Computed values

## Rb4ZnCdSiSn (Cm)
MACE-MPA-0 (machine-learned potential) results
remark: without LO-TO splitting
highest zone-center phonon frequency: 286 cm-1

## Zn₂SiO₄ (zinc silicate) (I-42d, No. 122), -1% uniaxial strain parallel to [001]
PBEsol results
remark: without LO-TO splitting
highest zone-center phonon frequency: 913 cm-1

## Al₂Ir₂MnNb₂Ni (P-4m2, No. 115)
HSE06 results
remark: without LO-TO splitting
highest zone-center phonon frequency: 360 cm-1

## K₂LiP₂Rb₃ (R-3m, No. 166)
PBEsol results
remark: without LO-TO splitting
highest zone-center phonon frequency: 499 cm-1

## CdZnTe2 (R3m)
PET-OMat-S (machine-learned potential) results
remark: without LO-TO splitting
highest zone-center phonon frequency: 164 cm-1

## CoCuTi₂ (P4/mmm, No. 123)
PBEsol results
remark: without LO-TO splitting
highest zone-center phonon frequency: 270 cm-1

## AgAuCs₂Se₂ (P-6m2, No. 187)
PET-MAD-S 1.6 (machine-learned potential) results
remark: without LO-TO splitting
highest zone-center phonon frequency: 153 cm-1

## C3H9Br2IS (C2/c), at 4 GPa
HSE06 results
remark: without LO-TO splitting
highest zone-center phonon frequency: 3237 cm-1

## C₃H₅N₃O₄ (Cc, No. 9), under an applied pressure of 6 GPa
r2SCAN+D3(BJ) results
remark: without LO-TO splitting
highest zone-center phonon frequency: 3389 cm-1
lab value: C3H5N3O4 (Cc) at ambient pressure: highest zone-centre phonon = 3142 cm⁻¹ (infrared)

## AlGaIr₂Mn₂Ti₂ (P-4m2, No. 115)
PBEsol results
remark: without LO-TO splitting
highest zone-center phonon frequency: 347 cm-1

## GaO₅SrTa (C2/c, No. 15)
MACE-MPA-0 (machine-learned potential) results
remark: without LO-TO splitting
highest zone-center phonon frequency: 863 cm-1

## Mo₃Nb₄Ni₂ (P-3m1, No. 164)
PET-OMat-S (machine-learned potential) results
remark: without LO-TO splitting
highest zone-center phonon frequency: 228 cm-1